Calculated properties

Crystal & Symmetry & System & Theory & Result & experimental value \\
\hline
zinc-blende cadmium monoxide & - & under 6 GPa pressure & PET-OMat-S (machine-learned potential) & volume 16.1 Å³ per atom & CdO (Fm-3m) at ambient pressure: volume = 12.94 Å³/atom (diffraction) \\
Cs3TaS2Se2 & Fmm2 & -1% biaxial strain in the (001) plane & r²SCAN & lowest optical phonon at the zone centre (negative if imaginary) 34.14 cm⁻¹ & - \\
rhombohedral LiFePb2O6 & R3, no. 146 & - & MACE-MPA-0 (machine-learned potential) & bulk modulus 84 GPa & - \\
monoclinic MgCu2In2S5 & Cm, no. 8 & ε_biax = +1.5% in the (010) plane & PET-OMAD-S+D3(BJ) (machine-learned potential) & lowest optical phonon at the zone centre (negative if imaginary) 42.80 cm⁻¹ & - \\